First-principles data

formula, symmetry, system, measured, functional, volume [Å³ per atom]
NbSiAs, P4/nmm, at 4 GPa, NbSiAs (P4/nmm) at ambient pressure: volume = 16.04 Å³/atom (diffraction), GGA-PBE, 15.9
L10 PtZn, P4/mmm, -, volume = 14.40 Å³/atom (diffraction), GGA-PBE, 14.6
rhombohedral aluminum carbide, -, -, volume = 11.42 Å³/atom (diffraction), GGA-PBEsol, 11.5
cubic indium phosphide, F-43m, at 3 GPa, InP (F-43m) at ambient pressure: volume = 25.27 Å³/atom (diffraction), Vashishta (force field), 24.3
KO3Cl phase II, R3m, -, KO3Cl (P21/m): volume = 17.05 Å³/atom (diffraction), r²SCAN, 15.9
TaNbC, P3m1, -, -, GGA-PBE, 14.0
CrB-type calcium monosilicide, -, at 6 GPa, CaSi (Cmcm) at ambient pressure: volume = 24.22 Å³/atom (diffraction), GGA-PBEsol, 21.1
rock-salt barium sulfide, -, -2% biaxial strain in the (001) plane, unstrained BaS (Fm-3m): volume = 32.58 Å³/atom (diffraction), PBE+D3(BJ), 31.3
zinc-blende ZnSe, F-43m, -, volume = 22.55 Å³/atom (diffraction), GGA-PBEsol, 22.3
delafossite CuGaO2, R-3m, at 5 GPa, CuGaO2 (R-3m) at ambient pressure: volume = 11.32 Å³/atom (diffraction), LDA, 10.5
ZrRuPtSi2, I-4m2, -, -, SevenNet-0 (machine-learned potential), 15.9
Sr3LaBi2, Immm, -, -, r²SCAN, 38.4
NiH (nickel hydride), Fm-3m, -, -, GGA-PBEsol, 6.2
tetragonal platinum(II) sulfide, -, -0.5% uniaxial strain along [001], unstrained PtS (P42/mmc): volume = 18.36 Å³/atom (diffraction), GGA-PBEsol, 18.3
In2GaSb3, I-4m2, -, -, PET-OMAD-S (machine-learned potential), 32.5
clausthalite (lead selenide), -, +1.5% biaxial strain in the (001) plane, "unstrained PbSe (Fm-3m): volume = 28.67 Å³/atom (298 K, diffraction)", GGA-PBE, 31.1
fluorite cadmium fluoride, -, -, volume = 13.03 Å³/atom (diffraction), PET-MAD-S 1.6 (machine-learned potential), 13.0
ordered ZnS0.5Te0.5, R3m, +2.25% biaxial strain in the (0001) plane, -, GGA-PBEsol, 24.2
SnSi5, I-4m2, +3% biaxial strain in the (001) plane, -, LAK, 23.7
ScF3, Pm-3m, -, "volume = 16.15 Å³/atom (300 K, diffraction)", GGA-PBE, 16.7
B19 Mg0.5Cd0.5, -, -, volume = 21.31 Å³/atom (diffraction), PET-OMAD-S (machine-learned potential), 20.5
Cr3Si-type Nb3Os, -, -, volume = 16.93 Å³/atom (diffraction), r²SCAN, 17.0
tetragonal cesium superoxide, -, +1% biaxial strain in the (110) plane, unstrained CsO2 (I4/mmm): volume = 24.55 Å³/atom (diffraction), r²SCAN, 23.4
Li2CN2 (lithium cyanamide), I4/mmm, +1.5% biaxial strain in the (001) plane, unstrained Li2CN2 (I4/mmm): volume = 11.78 Å³/atom (diffraction), r²SCAN, 11.8
Hf2CuAl, Fm-3m, -, -, GGA-PBEsol, 17.3
D019 Ti3Sn, P63/mmc, -, -, SevenNet-0 (machine-learned potential), 18.0
NaInSe2, R-3m, at 4 GPa, NaInSe2 (R-3m) at ambient pressure: volume = 23.79 Å³/atom (diffraction), PBE+D3, 22.1
SnSi3, P3m1, -, -, vdW-DF-cx, 24.0
ordered Mg0.25Zn0.75Se, Cm, -, -, GGA-PBE, 24.4
cubic strontium fluoride, Fm-3m, -1.6% biaxial strain in the (001) plane, unstrained SrF2 (Fm-3m): volume = 15.54 Å³/atom (diffraction), PBE+D3(BJ), 16.0
AuGa2, Fm-3m, -, volume = 18.57 Å³/atom (diffraction), PBE+D4, 18.9
gallium antimonide-I, -, -, -, PET-OMAD-S (machine-learned potential), 28.5